| formula | symmetry | system | theory | remark | result | lab value |
|---|---|---|---|---|---|---|
| Al2InPt2 | P6_3/mmc | - | r2SCAN | - | magnetic moment 0.00 Bohr magnetons per atom | - |
| ScAgSe2 | R3m | - | r2SCAN | - | ΔHf -1.27 eV per atom | - |
| BaCuMnO3 | C2/c | - | a test of r²SCAN's magnetic order (no splitting calculated) | - | HSE06 mean altermagnetic band splitting 0.000 eV | - |
| TaBaKSe4 | P2_1/m | - | PBE | - | ΔHf -1.33 eV per atom | - |
| Sr2SeI2 | P-3m1 | - | HSE06 | - | calculated minimum direct band gap 4.39 eV | - |
| Be14Ni3Sc2 | R-3m | - | PBE | - | density ρ 3.43 g/cc; energy relative to competing phases -4 meV/atom; crystal binding energy relative to isolated atoms 4.21 eV per atom; D(EF) 0.33 per eV per atom | - |
| Lu2CaO2F4 | I4/mmm | - | HSE06 | - | calculated minimum direct band gap 6.40 eV; density ρ 7.06 g/cc; energy relative to competing phases 31 meV/atom | - |
| LuGd3As4 | Pm-3m | - | r2SCAN | - | calculated band gap 0.00 eV | - |
| NaAsF6 | Fm-3m | - | r2SCAN | - | average volume per atom 16.1 Å³ per atom | - |
| LaCsTe2 | R-3m | - | r²SCAN+rVV10 | - | density ρ 5.10 g/cc; energy relative to competing phases -110 meV/atom; crystal binding energy relative to isolated atoms 4.26 eV per atom | - |
| CrMn2O6 | P1 | - | r²SCAN+U | - | average volume per atom 9.8 Å³ per atom | - |
| Gd2Cu4Ga5P9 | R3m | - | r2SCAN | - | density ρ 5.27 g/cc; energy relative to competing phases 70 meV/atom; crystal binding energy relative to isolated atoms 4.01 eV per atom; D(EF) 0.15 per eV per atom | - |
| α-AgF2 | Pbca | bands: r2scan, kelvin: 600 | r²SCAN+DMFT on the frontier bands at 600 K, paramagnetic | - | paramagnetic DMFT energy gap in a low-energy model of the frontier bands 1.8 eV; long-lived local moment along one axis from paramagnetic DMFT on the frontier bands 1 μ_B; instantaneous local moment √⟨m_z²⟩ from DMFT for the frontier bands 0.99 μ_B | AgF2 (alpha-AgF2, Pbca): band gap 2.2 eV (ceramic, spectroscopic ellipsometry) |
| Cr2FeO8 | C2/m | - | r²SCAN+U | - | average volume per atom 13.5 Å³ per atom | - |
| OsLiSi | P4/nmm | - | r2SCAN | - | density ρ 7.24 g/cc; crystal binding energy relative to isolated atoms 4.98 eV per atom; D(EF) 0.472 per eV per atom | - |
| KTi2F7 | C2/c | - | r²SCAN+U | - | ΔHf -3.59 eV per atom | - |
| SrEuU2O8 | R-3m | - | r2SCAN | - | ΔHf -3.50 eV per atom | - |
| RuCaSr2O6 | P2_1/c | bands: r2scan, kelvin: 600 | r²SCAN+DMFT on the frontier bands at 600 K | - | instantaneous local moment √⟨m_z²⟩ from DMFT for the frontier bands 1.99 μ_B | - |
| V3O5F | Pmn21 | - | PBE | - | average volume per atom 10.3 Å³ per atom | - |
| NaTiO5As | P2_1/c | - | r2SCAN | - | average volume per atom 12.1 Å³ per atom | - |
| Cs2NaLuF6 | Fm-3m | - | PBE0 | - | calculated minimum direct band gap 9.62 eV; density ρ 5.15 g/cc; energy relative to competing phases -24 meV/atom | - |
| Mg3SmN3 | R3m | - | r2SCAN | 4f moments left out | magnetic moment 0.00 Bohr magnetons per atom | - |
| Sc5S6 | C2/m | - | r²SCAN+rVV10 | - | ΔHf -2.25 eV per atom | - |
| Ti2CO | Fd-3m | - | r2SCAN | - | ΔHf -1.96 eV per atom | - |
| Li3NbO4 | Pmn21 | - | r2SCAN | - | average volume per atom 11.2 Å³ per atom | Li3NbO4 (C2/m): volume 9.39 Å³/atom (20 K, diffraction) |
| 4H hexagonal perovskite CrBaO3 | - | - | r2SCAN | - | density ρ 6.16 g/cc; energy relative to competing phases 41 meV/atom; crystal binding energy relative to isolated atoms 5.45 eV per atom; D(EF) 0.64 per eV per atom | - |
| TlKI2 | Amm2 | - | HSE06 | - | calculated minimum direct band gap 3.26 eV | - |
| LuY2Ni3Pb3 | Amm2 | - | r2SCAN | - | magnetic moment 0.00 Bohr magnetons per atom | - |
| AlBeMn2 | Fm-3m | - | r2SCAN | - | ΔHf -0.14 eV per atom | - |
| BiSeBr | Pnma | - | HSE06 | - | calculated band gap 2.20 eV | optical gap 1.54 eV (light polarised E perpendicular to c) |
| NbCrN2 | P-6m2 | spin-restricted | PBE | - | average volume per atom 9.6 Å³ per atom | - |
| CaSrBr4 | P2/m | - | HSE06 | - | calculated minimum direct band gap 5.55 eV | - |